Calculated properties

[PBE+D3(BJ)] wurtzite MgO in #186 (remark: without LO-TO splitting): highest Γ-point phonon frequency = 528 cm-1; vs experimental value: MgO (rocksalt, Fm-3m): highest zone-centre phonon = 396 cm⁻¹ (single crystal, 300 K, infrared spectroscopic ellipsometry)
[GW (G0W0 from PBE)] tetragonal PbTiO₃, +3.6% biaxial strain in the (100) plane: calculated Eg = 3.34 eV
[DFT-LDA] cubic perovskite SrHfO₃: electron band mass = 0.44 m_0
[DFT (PBEsol)] B2 TiRu in Pm-3m: unit-cell parameter a = 3.046 Å, volumetric mass density = 8.751 g/cm^3, avg. NN distance rNN = 2.638 Å, minimum first-shell distance around Ti = 2.638 Å, maximum distance from Ti to its first-shell neighbors = 2.638 Å; vs experimental value: a = 3.067 Å (B2)
[PET-OMAD-S (machine-learned potential)] Al₅InN₆ in #157, +1.5% biaxial strain in the (0001) plane (remark: without LO-TO splitting): highest Γ-point phonon frequency = 726 cm-1
[DFT (PBEsol)] 27R-SiC, +3% biaxial strain in the (0001) plane, other dimensions held: calculated Eg = 1.74 eV; vs experimental value: unstrained SiC (8-layer polytype, P63mc): band gap = 2.8 eV (optical)
[DFT (PBE)] wurtzite AlSb: calculated Eg = 0.93 eV; vs experimental value: AlSb (F-43m): band gap = 1.65 eV (indirect)
[r2SCAN meta-GGA] Ru₂GeSi in #4: cell volume per atom = 13.7 Å3/atom